Calculated properties

formula & symmetry & system & method & remark & result & expt. \\
\hline
NiW & P4/mmm, #123 & - & DFT-r2SCAN & - & volume 13.1 Å³/atom & - \\
In$_5$Sr & P6/mmm, #191 & - & DFT-HSE06 & - & density of states within about 0.2 eV of the Fermi level 0.479 states/eV per atom & - \\
Sc$_2$PBi & P6$_3$/mmc, #194 & biaxial ε$_∥$ = +1%, (11-20) plane & DFT-HSE06 & without LO-TO splitting & highest zone-center phonon frequency 293 cm-1 & - \\
Mg$_2$Pd$_4$YCa & P-6m2, #187 & - & DFT-r2SCAN & - & resistivity from phonons at 300 K (in the basal plane) 10.23 μΩ cm; resistivity from phonons at 300 K (along c) 15.71 μΩ cm; electron-phonon coupling constant λ 0.207; electrons' mean free path at 300 K 13.32 nm & - \\
MoHf$_2$N$_3$ & Immm, #71 & - & DFT-HSE06 & - & density of states within about 0.2 eV of the Fermi level 0.278 states/eV per atom & - \\
Sb4O4TeS & Cmmm & - & r2SCAN+rVV10 & - & density of states within about 0.2 eV of the Fermi level 0.066 states/eV per atom & - \\
ZrTa2N & P4/nmm & - & DFT-HSE06 & - & density of states within about 0.2 eV of the Fermi level 0.443 states/eV per atom & - \\
alpha-cristobalite SiO$_2$ & - & biaxial ε$_∥$ = -1%, (110) plane & DFT-PBEsol & - & volume 14.5 Å³/atom & unstrained SiO2 (P41212): volume = 14.40 Å³/atom (338 K, diffraction) \\
KTlRb$_2$H$_4$ & Cmmm, #65 & - & BEEF-vdW & without LO-TO splitting & highest zone-center phonon frequency 764 cm-1 & - \\
BiSb$_3$Se$_4$Te$_2$ & Cm, #8 & - & rVV10 & - & volume 30.6 Å³/atom & - \\
AlAgSe$_2$ & P3m1, #156 & +1.5% strain applied along the [1-100] axis & DFT-PBEsol & without LO-TO splitting & highest zone-center phonon frequency 357 cm-1 & - \\
AuTa & P4/nmm, #129 & +2.4% strain along [100], no Poisson relaxation & DFT-HSE06 & - & density of states within about 0.2 eV of the Fermi level 0.624 states/eV per atom; mean Fermi velocity 5.258 10⁵ m/s; energy relative to the unstrained cell 8.637 meV/atom; uniaxial stress, positive in tension 5.057 GPa & - \\
VNb$_8$ & I4/mmm, #139 & - & SevenNet-0 (machine-learned potential) & - & volume 17.9 Å³/atom & - \\
BeMg$_3$N$_2$O & P4/mmm, #123 & - & DFT-r2SCAN & - & mean electron effective mass 0.28 m_e & - \\
Au4Zn2Al & I4/mmm & - & MACE-MPA-0 (machine-learned potential) & - & formation energy -0.23 eV/atom & - \\
GaAlMg$_3$Se$_6$ & R3m, #160 & +1.5% strain applied along the [1-100] axis & rMS-RPBEl & - & calculated band gap 0.22 eV & - \\